{"compound": "hexagonal WO₃", "space_group": "#191", "method": "BLYP", "volume [Å³/atom]": 15.7, "experiment": "volume = 14.99 Å³/atom (diffraction)"}
{"compound": "orthorhombic ZrTiSi₂", "space_group": "#47", "system": "at 12 GPa", "method": "DFT (PBEsol)", "density of states within about 0.2 eV of the Fermi level [states/eV per atom]": 0.482, "mean Fermi velocity [10⁵ m/s]": 5.175}
{"compound": "hexagonal MoVS₄", "space_group": "#187", "system": "(0001) in-plane biaxial strain of -2.4%", "method": "PBE+D3(BJ)", "density of states within about 0.2 eV of the Fermi level [states/eV per atom]": 0.358, "spin polarisation near the Fermi level [%]": -19.58, "largest spin moment on one atom [μB]": 0.475, "energy relative to the unstrained cell [meV/atom]": 15.91, "mean in-plane stress, positive in tension [GPa]": -6.475}
{"compound": "rocksalt HfN", "method": "MS2", "density of states within about 0.2 eV of the Fermi level [states/eV per atom]": 0.296, "mean Fermi velocity [10⁵ m/s]": 11.14, "shear modulus (Hill average) [GPa]": 168.1, "Young's modulus (Hill average) [GPa]": 423.7, "elastic constant C11 [GPa]": 646.9, "elastic constant C12 [GPa]": 118.6, "experiment": "shear modulus = 202 GPa (cubic), Young's modulus = 530 GPa (fcc), C11 = 679 GPa (295 K, neutron scattering), C12 = 119 GPa (rock salt)"}